Calculated properties

We ran AM05 on NiO in R3̄m (+1.5% biaxial strain in the (0001) plane) and found that its theoretical energy gap is 0.5 eV. Measurements on unstrained NiO (R-3m) find a band gap of 3.5 eV (4 K, optical reflectivity).

We ran PBE+D3(BJ) on Mo4S5SeTe2 in P3m1 and found that its theoretical energy gap is 0.0 eV.

When W₄Se₇Te in P3m1 (-3.6% biaxial strain in the (0001) plane) is calculated with LDA (VWN), the theoretical energy gap is 0.6 eV.

When MgPb5Se3Te3 in P3m1 is calculated with PBE+D3(BJ), the theoretical energy gap is 0.6 eV.

When HfZr2TiO8 in Cmm2 (-1.5% biaxial strain in the (001) plane) is calculated with r²SCAN, the theoretical energy gap is 3.1 eV.

When RuCuAg in I4mm is calculated with WC, the theoretical energy gap is 0.0 eV.

When Sn₄Ge₄Te₉S₃ in P1 (-3% uniaxial strain along [100]) is calculated with LDA (remark: doubtful: the k-points may have missed a band edge, or a crossing of bands), the theoretical energy gap is 0.2 eV.

When Bi3ScO6 in P3m1 is calculated with GGA-PBEsol, the theoretical energy gap is 1.5 eV.

When Al₂AuTi₃Hf₃ in Amm2 is calculated with rSCAN, the theoretical energy gap is 0.0 eV.

When SnGe3Si2N8 in Pm is calculated with LDA, the theoretical energy gap is 2.4 eV.

We ran GGA-PBE on ScGaB₂N₄ in P3m1 and found that its theoretical energy gap is 0.0 eV.

When Mo₃V₃Ti₂ in Pmm2 is calculated with GGA-PBE, the theoretical energy gap is 0.0 eV.

When HfZrPb₂O₆ in P4/mmm (on the lattice of Pb2ZrTiO6) is calculated with GGA-PBE, the theoretical energy gap is 2.4 eV.

We ran GGA-PBEsol on InAl6N5As2 in Imm2 and found that its theoretical energy gap is 0.0 eV.

When WC-type NbN in P6̄m2 (-1% uniaxial strain along [0001]) is calculated with WC, the theoretical energy gap is 0.0 eV. Measurements on unstrained NbN (phase not stated) find a band gap of 0 eV (a metal, no gap).

When D0a AlCu₃ (-2% biaxial strain in the (001) plane) is calculated with rSCAN, the theoretical energy gap is 0.0 eV.

When InGaC3N6 in R3c is calculated with GGA-PBEsol, the theoretical energy gap is 2.0 eV.

When WPt6Al6 in Cm is calculated with AM05, the theoretical energy gap is 0.0 eV.

We ran GGA-PBE on a sheet of Bi2Sb4Se6Te3 (+2.4% biaxial strain in its plane) and found that its theoretical energy gap is 0.6 eV.

When Ti3MoSi2C6 in C2 is calculated with MS2, the theoretical energy gap is 0.0 eV.

We ran HSEsol on AlSi₂TaO₈ in I4̄m2 and found that its theoretical energy gap is 5.6 eV.

When argutite (GeO₂) (+2.4% biaxial strain in the (001) plane) is calculated with GGA-PBE, the theoretical energy gap is 1.1 eV. As measured, unstrained GeO2 (rutile, P42/mnm) has a band gap of 4.68 eV.

When HgSr₂H₆ in I4/mmm (on the lattice of Ba2HgH6) is calculated with LDA, the theoretical energy gap is 0.0 eV.

We ran GW (G₀W₀@LDA) on SnHfS₂Se₂ in P3m1 and found that its theoretical energy gap is 1.1 eV.

We ran MS2 on Zn₅HgS₆ in P3m1 and found that its theoretical energy gap is 1.3 eV.

When Pb₂LuAsO₆ in P4/mmm is calculated with HSE, the theoretical energy gap is 1.2 eV.

When Al₅InN₆ in P3m1 is calculated with HSE06@PBE, the theoretical energy gap is 2.6 eV.

We ran LDA (VWN) on ZrTiSiGe in Pmm2 and found that its theoretical energy gap is 0.0 eV.

We ran GGA-PBE on Al₄CuRu in P4/mmm (+6.75% shear strain between [100] and [001]) and found that its theoretical energy gap is 0.0 eV.

We ran HSE06@PBE on NaBe2BO3F2 in R32 and found that its theoretical energy gap is 7.4 eV.

When SnCuAg₂ in Pmm2 (+2% biaxial strain in the (001) plane) is calculated with GGA-PBEsol, the theoretical energy gap is 0.0 eV.

When rutile-type SiO₂ (+1.5% uniaxial strain along [100]) is calculated with GGA-PBEsol, the theoretical energy gap is 5.3 eV. Experiment gives unstrained SiO2 (P42/mnm) an optical gap of 8.75 eV (single crystal, 290 K, optical absorption threshold).